Simulation summary

| Compound | Symmetry | Case | Theory | Remark | Result | measured |
|---|---|---|---|---|---|---|
| Sr5Sb3O12 | No. 2 | uniaxial strain ε = -1.6% along [010] | GGA-PBE | - | atomic volume 14.7 A^3/atom | - |
| ordered In0.5Ga0.5As0.5P0.5 | No. 8 | biaxially strained by -1% in the (010) plane | SCAN | - | directional harmonic mean hole mass ⟨1/mh*⟩⁻¹ 0.130 m_0 | - |
| Ta4AlTe4Se4 | No. 216 | - | MACE-MPA-0 (machine-learned potential) | - | ΔEf -0.63 eV/atom | - |
| Pb5Se2Te3 | C2/m | - | MACE-MPA-0 (machine-learned potential) | - | atomic volume 33.4 A^3/atom | - |
| IrNiGeSi | No. 31 | - | revTPSS | - | near-Fermi-level density of states (DOS, window half-width ≈ 0.2 eV) 0.171 states/eV per atom | - |
| YGaAl2O6 | No. 146 | R3 ordered phase, 100% dissimilar pairs | GGA-PBE | - | lattice constant a 5.152 Å; unit-cell edge length c 13.49 Å; ρ 4.957 g/cm3; average nearest-neighbor distance 1.950 Å | - |
| Se | No. 152 | biaxially strained by -1.5% in the (0001) plane | PBE+D3(BJ) | - | atomic volume 24.0 A^3/atom | unstrained Se (P3221): volume = 27.10 Å³/atom (diffraction) |
| La2ScGaO6 | No. 225 | - | LAK | - | calculated Eg 3.65 eV | - |
| Ge2SiN4 | Pm | +1.2% shear strain between [001] and [010] | MACE-MPA-0 (machine-learned potential) | - | elastic strain energy 0.363 meV/atom; tangential stress 0.812 GPa | - |
| Hf2Zr2WC5 | No. 166 | biaxially strained by +1% in the (0001) plane | PET-OMAD-S (machine-learned potential) | - | atomic volume 12.1 A^3/atom | - |
| B2 TiRu | - | - | WC | - | atomic volume 14.2 A^3/atom | volume = 14.47 Å³/atom (diffraction) |
| ordered W0.5Mo0.5Se2 | No. 11 | uniaxial strain ε = -1.2% along [100] | DFT-LDA | - | calculated Eg 0.00 eV | W0.5Mo0.5Se2 (monolayer, P63/mmc): optical gap = 1.57 eV (monolayer, 300 K, photoluminescence) |
| Sc2B3N5 | No. 160 | - | PET-OMAD-S (machine-learned potential) | - | ΔEf -0.88 eV/atom | - |
| Cu8O3S | No. 111 | +2% strain along the [110] axis, no transverse cell relaxation | MACE-MPA-0+D3(BJ) (machine-learned potential) | doubtful: it relaxed to a cell whose proportions differ from the given one's by over 8% | elastic strain energy 1.427 meV/atom; uniaxial normal stress (compression negative) 1.587 GPa | - |
| LuGa3 | No. 221 | - | PET-OMAD-S (machine-learned potential) | - | atomic volume 17.8 A^3/atom | volume = 18.11 Å³/atom (diffraction) |
| ordered Sn0.5Ge0.5Se | No. 31 | - | vdW-DF | - | atomic volume 30.3 A^3/atom | - |
| SrCdAsI | Pmm2 | - | GGA-PBEsol | doubtful | mean electronic dielectric constant ε∞ 6.160; direction-averaged n(0) 2.482 | - |
| Co6Pd | P-3m1 | - | PET-OMat-S (machine-learned potential) | - | elastic stiffness constant C44 71.38 GPa | - |
| Ca2ZrRuO6 | No. 12 | - | SevenNet-0 (machine-learned potential) | - | ΔEf -2.52 eV/atom | - |
| WMo3S8 | Pmm2 | - | optB86b-vdW | doubtful: it includes the strain energy of another functional's geometry | ΔEf -1.04 eV/atom | - |
| ordered Cd0.5Zn0.5Se0.5Te0.5 | No. 160 | - | revPBE+D3(BJ) | - | minimum optical phonon frequency ω_min at the Γ point (imaginary modes negative) 33.57 cm-1 | - |
| B6N5P | No. 8 | - | DFT-LDA | doubtful: it includes the strain energy of another functional's geometry | ΔEf -1.02 eV/atom | - |
| ordered MgS0.625Se0.375 | No. 156 | - | GGA-PBEsol | - | ρ 2.574 g/cm3; average nearest-neighbor distance 2.472 Å; lattice constant a 4.077 Å; unit-cell edge length c 26.51 Å; average Mg-site bond length (4 nearest neighbors) 2.494 Å | - |
| Hg3Al | No. 139 | - | GGA-PBEsol | - | near-Fermi-level density of states (DOS, window half-width ≈ 0.2 eV) 0.336 states/eV per atom; average Fermi velocity 12.62 10⁵ m/s | - |
| AgGaSeTe | No. 156 | uniaxial strain ε = -1.6% along [0001] | GGA-PBEsol | - | strain averaged over the two transverse directions 0.647 % | - |
| CsBiO2 | No. 166 | - | MACE-MPA-0 (machine-learned potential) | - | ΔEf -1.35 eV/atom | - |
| Fe2PbSb3O8 | Ama2 | - | PBE+U | - | lattice constant a 6.153 Å; b lattice parameter 12.22 Å; unit-cell edge length c 12.25 Å | - |
| GaH2F | No. 123 | - | PET-MAD-S 1.6 (machine-learned potential) | - | bulk modulus 74 GPa | - |
| ZrSe2 | No. 14 | - | r²SCAN | - | lattice constant a 6.453 Å; b lattice parameter 6.720 Å; unit-cell edge length c 6.682 Å; ρ 5.788 g/cm3; average nearest-neighbor distance 2.671 Å; interaxial angle β in the conventional cell 99.27 degrees | ZrSe2 (P-3m1): density = 5.47 g/cm³ |
| PdCu3 | Pm-3m | on the lattice of PdAu3 | GGA-PBEsol | - | average nearest-neighbor distance 2.848 Å; average Cu-site bond length (12 nearest neighbors) 2.848 Å | - |
| SnGeSiN4 | No. 8 | - | PET-OMAD-S (machine-learned potential) | without LO-TO splitting | highest phonon wavenumber at q = 0 (without LO–TO splitting) 821 cm-1 | - |
| ordered Hg0.2Mg0.8Te | No. 82 | - | r²SCAN | - | atomic volume 34.1 A^3/atom | - |